At the PET-MAD-S 1.6+D3(BJ) (machine-learned potential) level, Al2O3 (R3m) (uniaxial strain ε = +2.4% along [0001]) shows a volume of 9 Å³/atom. In the lab, unstrained Al2O3 (R-3c) shows a volume of 8.47 Å³/atom (300 K, diffraction).

According to DFT (PBE), Sn2GeTe3 (P-3m1) ((10-10)-plane biaxial strain: +0.8%) has a theoretical band gap of 0.0 eV.

According to DFT (PBE), η-W3Co3C has a lattice constant a of 11.06 Å. Experimentally, W3Co3C (Fd-3m) has a = 11.112 Å.

According to DFT (PBEsol), Y6NiI10 (P-1) has a volume of 35 Å³/atom. Measurements on it find a volume of 36.06 Å³/atom (293 K, diffraction).